Calculated properties

PBEsol run on Sc2Pt3Sn in P-3m1 finished: formation enthalpy = -1.02 eV per atom
HSE03 run on Cr2As in P4/nmm, Mn_Cr defect (9-fold site), 1 in 16 (remark: doubtful: the run may have ended in a false, metastable or unconverged electronic or spin state) finished: D(E) averaged from about 0.4 eV below to about 0.4 eV above E_F = 0.344 states/eV per atom, spin polarization near E_F = 48.54 %, total magnetic moment per cell = 49.23 Bohr magnetons, maximum atom-resolved spin moment = 4.285 Bohr magnetons
SG4 run on Ir3Al4 in R-3m, neutral V_Al defect (11-fold site), 28-atom cell finished: D(E) averaged from about 0.4 eV below to about 0.4 eV above E_F = 0.413 states/eV per atom
r2SCAN run on Li2CaI4 in C2/m finished: atomic volume = 36.9 Å^3/atom
PBEsol run on TiVGe(001) surface in Pnma, 16.0 Å film finished: D(E) averaged from about 0.2 eV below to about 0.2 eV above E_F = 0.830 states/eV per atom
HSE06 run on FePt3Ni8 in P2/m, neutral Fe_Pt defect (next to 2 Fe and 10 Ni), 24-atom cell, from the pure elements (remark: doubtful: it includes the strain energy of another functional's geometry) finished: E_f = -0.09 eV
PBEsol run on Co5GaAl4(110) surface in P4/mmm, 4.0 Å film finished: magnetic moment = 0.30 Bohr magnetons per atom
r2SCAN run on Sn3Si13 in Cm finished: unit cell dimension a = 26.11 Å, lattice parameter b = 3.994 Å, c = 6.935 Å
HSE06 run on orthorhombic perovskite NaCoF3(100) surface, 11.2 Å film (remark: not the ground state) finished: CBM depth below vacuum = 2.14 eV
r2SCAN run on Ta4Ni3 in Cmmm, neutral Ni_Ta defect (14-fold site), 28-atom cell finished: D(E) averaged from about 0.4 eV below to about 0.4 eV above E_F = 0.843 states/eV per atom
PBEsol run on GaAl3N2P2(010) surface in Cm, 6.9 Å film finished: calculated band gap = 1.50 eV
HSE06 run on Sc3Hf3MnTe2 in P-62m finished: calculated band gap = 0.00 eV
rev-vdW-DF2 run on LaRuSn3 in I4mm, In_Sn defect (6-fold site), 1 in 15 finished: D(E) averaged from about 0.4 eV below to about 0.4 eV above E_F = 0.448 states/eV per atom
rVV10 run on SnGeS2Se2 in P2_1/m, two-dimensional crystal, 1 layer (remark: doubtful) finished: ionisation energy = 6.32 eV
HSE06 run on ScAg2InO4(11-20) surface in P-3m1, 8.1 Å film finished: calculated min. direct gap = 2.268 eV
MACE-MPA-0 (machine-learned potential) run on rock-salt AgBr in Fm-3m, I_Br defect, 1 in 16 finished: energy of substitution = 0.27 eV
TM run on CaAgAuGeS2Se2 in C2 (remark: doubtful: it includes the strain energy of another functional's geometry) finished: alloy formation enthalpy from the C2 parent compounds CaAu2GeS2Se2 and CaAg2GeS2Se2 = 8.477 meV per atom
r2SCAN run on GaAl3P3As, (11-20) slab, about 10 Å thick (on the ordered crystal's own axes), with Sb for the outermost As finished: calculated min. direct gap = 1.977 eV
PBEsol run on CoNi in P-6m2, (11-20) surface, 4.9 Å film finished: magnetic moment = 1.30 Bohr magnetons per atom
r2SCAN run on double perovskite Ba2YSbO6, Er_Y defect, 1 in 4 finished: total magnetic moment per cell = 3 Bohr magnetons, maximum atom-resolved spin moment = 2.885 Bohr magnetons
r2SCAN run on LiNbO3-type MgTiO3 finished: atomic volume = 10.2 Å^3/atom; vs lab value: MgTiO3 (R-3): volume = 10.25 Å³/atom (diffraction)
HSE06+D3(BJ) run on BaBi4O6Br2 in I4/mmm, neutral V_O defect (next to 4 Bi), 26-atom cell finished: D(E) averaged from about 0.4 eV below to about 0.4 eV above E_F = 0.039 states/eV per atom
SOGGA run on NbSn2S6 in C2/m finished: calculated band gap = 0.00 eV
PBEsol run on NbWMn4 in F-43m, Mo_W defect, 1 in 4 finished: unit cell dimension a = 6.669 Å, average distance from the dopant site to its 16 nearest neighbors = 2.796 Å, per-atom volume change ΔV/V_0 = -0.032 %
r2SCAN+D3(BJ)-ATM run on CuV2F12 in P-1, sheet, 1 layer finished: ionisation energy = 8.25 eV
BEEF-vdW run on MgScRhZn(110) surface in F-43m, 9.0 Å film finished: electron work function = 3.67 eV
HISS run on ScZr5N6 in C2/m, (010) surface, 4.8 Å film finished: D(E) averaged from about 0.2 eV below to about 0.2 eV above E_F = 0.493 states/eV per atom
r2SCAN+SOC run on ZrTi5N6 in P4/mmm, neutral V_N defect (site 2 of 4), 48-atom cell finished: D(E) averaged from about 0.4 eV below to about 0.4 eV above E_F = 0.423 states/eV per atom
LDA run on Ni3C in R-3c finished: D(E) averaged from about 0.4 eV below to about 0.4 eV above E_F = 0.629 states/eV per atom
r2SCAN run on Zr2TiNbN4 in P4mm, (110) surface, 4.4 Å film finished: surface energy = 1.44 J m-2
PBEsol+DMFT run on VSn3S6Se2 in P2/m, Pb_Sn defect (site 2 of 3), 1 in 6 finished: max. long-lived d moment (PM state) = 0.813 Bohr magnetons, largest instantaneous d-shell moment m_inst = 1.903 Bohr magnetons
rSCAN run on Ca4MgTe5 in R-3m finished: electron effective mass = 0.39 m0